Formula & Space group & Theory & Remark & Formation energy [eV per atom] & observed \\
\hline
weissbergite (S2SbTl) & - & vdW-DF-cx & - & -0.36 & - \\
Th3P4-type La3Te4 & - & DFT-r2SCAN & - & -1.86 & - \\
HfO3Sr & Pnma, no. 62 & r²SCANh & - & -3.67 & formation enthalpy -426.26 kcal/mol (298 K) \\
C15 LaPt2 & Fd-3m & LAK & - & -1.09 & - \\
Heusler MnRh2Sn & Fm-3m, no. 225 & r²SCAN+rVV10, corrected for spin-orbit coupling & - & -0.61 & - \\
O3ScTb & Pnma, no. 62 & MS2 & - & -3.66 & - \\
Ba4NaO12Sb3 & Im-3m, no. 229 & r²SCAN, corrected for spin-orbit coupling & - & -2.36 & - \\
AlN & F-43m, no. 216 & PBE0 & - & -1.50 & AlN (wurtzite, P63mc): formation enthalpy -318.4 kJ/mol (300 K) \\
monoclinic Cu6Sn5 & - & vdW-DF-cx & - & -0.03 & formation enthalpy -77.4 kJ/mol (η', 298 K) \\
GaY & Cmcm, no. 63 & DFT (LDA) & - & -0.71 & formation enthalpy -140 kJ/mol (powder, high-temperature direct synthesis calorimetry) \\
hexagonal InN & - & PBE0 & - & 0.05 & formation enthalpy -0.109 eV/atom (wurtzite, 298 K) \\
AuCl3 & P21/c & revTPSS & it relaxed far from the starting structure & -0.23 & formation enthalpy -117.6 kJ/mol (298.15 K) \\
cubic AsB & F-43m, no. 216 & RPBE & - & 0.01 & - \\
bixbyite In2O3 & Ia-3 & DFT-r2SCAN & - & -1.85 & formation enthalpy -930.9 kJ/mol, or -1.93 eV/atom (298 K) \\
BiMnO3 & C2/c, no. 15 & r²SCAN+U, corrected for spin-orbit coupling & - & -1.59 & - \\
FeB-type SiTh & - & DFT-PBE & - & -0.69 & formation enthalpy -0.653 eV/atom (298 K) \\